optB88-vdW gives S-site As (As_S) (site 1 of 4) in hexagonal NbW2MoS8 (P-6m2, #187) (substitution level 1/24) (remark: doubtful: it includes the strain energy of another functional's geometry) a substitution energy of 2.36 eV.
vdW-DF predicts that the (001) surface of rock-salt ZrN (Fm-3m) (9.2 Å film) has a work function of 2.00 eV. When ZrN (Fm-3m) is measured, the work function is 3.9 eV.
PBE+D3(BJ) predicts that Na3Cl2Br (P-6m2) has an electron effective mass of 0.39 m_e.
r2SCAN gives the (110) face of cubic MnFePdSi (F-43m, #216) (thickness t = 4.1 Å) a calculated band gap of 0.00 eV.
revPBE gives the (010) face of orthorhombic Nb2AsP (Imm2, #44) (thickness t = 6.8 Å) (remark: doubtful: it includes the strain energy of another functional's geometry) a surface energy of 2.21 J/m2.
r2SCAN gives a neutral Ba vacancy in double perovskite Ba2MgWO6 (Fm-3m) (30-atom cell, from the pure elements) (remark: doubtful: it includes the strain energy of another functional's geometry) a formation energy of 9.88 eV.
vdW-DF predicts that neutral antisite Se on the S sublattice (Se_S) (site 1 of 6) in trigonal Mo3TaS6Se2 (P3m1, #156) (vs. pure elements, 36 atoms/cell) (remark: doubtful: it includes the strain energy of another functional's geometry) has a formation energy of 0.88 eV.
PBE predicts that monoclinic GeSiCSn (Cm, #8) has a density of states within about 0.4 eV of the Fermi level of 0.141 states/eV per atom.
PBE+D3(BJ) gives monoclinic SnSSe (Pm, #6) a volume of 24.0 Å³/atom.
PBEsol gives tetragonal MnFeCo (I4mm, #107) a lowest optical phonon at the zone centre (negative if imaginary) of 237.8 cm⁻¹.
LAK predicts that a (001) film of KO4Cl (about 7 Å thick) has an electron affinity of 1.75 eV.
LDA predicts that tetragonal HfTi2N2O (I4mm, #107) has a volume of 10.0 Å³/atom.
PBE predicts that Cd substituting for Ga in GaBi (P4/nmm) (12.5% Cd) has a lattice constant a of 4.751 Å, a lattice constant c of 4.861 Å, a mean distance from the doped site to its 8 nearest neighbours of 3.226 Å and a change in volume per atom of -0.508 %.
PBE+D3 predicts that the (10-10) face of wurtzite zinc sulfide (thickness t = 9.8 Å) has an ionization potential of 5.92 eV. As measured, ZnS (phase not stated) has an ionisation energy of 7.5 eV (photothreshold).
PBEsol predicts that the (010) face of monoclinic MoFeAl6 (C2/m, #12) (thickness t = 9.1 Å) (remark: doubtful) has a surface energy of 1.78 J/m2.
r2SCAN predicts that orthorhombic CaAg (Cmcm, #63) has a lattice constant a of 4.115 Å, a lattice constant b of 11.32 Å and a lattice constant c of 4.618 Å. Experimentally, it has a = 4.052, b = 11.447, c = 4.644 Å (single crystal, single-crystal X-ray diffraction, on the paper's own axes).